DFT results

formula	space group	system	theory	remark	result	measured
magnesium sulfide (MgS)	P63mc	12 GPa	PET-MAD-S 1.6 (machine-learned potential)	-	mean atomic volume 19 Å3/atom	MgS (Fm-3m) at ambient pressure: volume 17.61 Å³/atom (diffraction)
MgZnO2	R3m	+1% biaxial strain in the (0001) plane	PBE	-	a-axis lattice constant 3.303 Å; unit cell dimension c 15.80 Å; density ρ 4.060 g cm⁻³; ⟨dNN⟩ 1.998 Å; minimum first-shell coordination distance d_min of Zn 2.004 Å; longest Zn–X distance (X = first-shell neighbor) 2.022 Å	-
indium gallium antimonide (InGa2Sb3)	P3m1	-	r2SCAN	-	K0 49 GPa	-
Hf3S2Se3Te	P3m1	+2.4% biaxial strain in (0001), no Poisson relaxation	r2SCAN+D3(BJ)	-	⟨dNN⟩ 2.650 Å; minimum first-shell coordination distance d_min of S 2.567 Å; longest S–X distance (X = first-shell neighbor) 2.570 Å	-
strontium titanium tin oxide (Sr2TiSnO6)	I4/m	constrained to the Sr2ZrSnO6 lattice	PBEsol	-	calculated bandgap 2.3 eV	-
wurtzite AlAs	P63mc	-	PBEsol	-	shear modulus (VRH average) 37.84 GPa; aggregate Young's modulus Y (VRH) 96.64 GPa; relative energy E_rel (reference: Pa-3 structure) -117.6 meV atom⁻¹; Poisson's ratio from the Hill-averaged bulk and shear moduli 0.277; empirically estimated Vickers hardness 5.713 GPa	AlAs (F-43m): shear modulus 44 GPa, Young's modulus 116 GPa, Poisson's ratio 0.27; AlAs (sphalerite, F-43m): microindentation hardness 5 GPa (50 g load)
Pt-Cu-Al compound PtCuAl	P3m1	-	EAM (force field)	doubtful: it relaxed to a cell whose proportions differ from the given one's by over 8%	lowest Γ-point phonon frequency excluding acoustic modes (imaginary reported as negative) 79.59 cm⁻¹	-
gadolinium ytterbium aluminum oxide (GdYbAl2O6)	P-3m1	10 GPa	rSCAN	4f moments left out	maximum site-projected spin moment 6.736 μB	-
manganese sulfide (MnS2)	Fd-3m	uniaxial strain ∥ [111]: +1.5%	PBE	-	N(E) within ~0.4 eV of EF 0.344 states/eV per atom; near-EF spin polarization -13.25 %; maximum site-projected spin moment 2.794 μB	unstrained MnS2 (Pa-3): ordered moment 5 μB (for Mn, 4.2 K)
cubic SrTiO3	Pm-3m	-	HSEsol	-	calculated smallest direct gap 3.530 eV	smallest direct gap 3.74 eV (photoelectrolysis quantum efficiency)
titanium tantalum oxide (TiTaO4)	Cmmm	-	LDA+U	-	N(E) within ~0.2 eV of EF 0.463 states/eV per atom; near-EF spin polarization 55.08 %; maximum site-projected spin moment 0.430 μB	-
lutetium vanadium oxide (LuVO4)	P21	-	WC	doubtful: it includes the strain energy of another functional's geometry	ΔEf -2.8 eV/atom	-
TiFe2C	Fm-3m	-	PBEsol	-	a-axis lattice constant 5.324 Å; density ρ 7.550 g cm⁻³; ⟨dNN⟩ 2.305 Å	-
Cu-Ni-Zn compound CuNi3Zn4	I4/mmm	(001) biaxial strain, ε = +0.8%	r2SCAN	-	strain along the (001) plane normal -1.185 %	-
Fe4Co3Ni	Cmmm	-1.5% biaxial strain in the (001) plane	PBEsol	doubtful	a-axis lattice constant 5.712 Å; unit cell dimension b 7.701 Å; unit cell dimension c 3.959 Å; longest Fe–X distance (X = first-shell neighbor) 2.917 Å	-
Sr3Ga2O5Cl2	I4/mmm	-	LDA	-	mh* (harmonic average over directions) 1.469 mₑ	-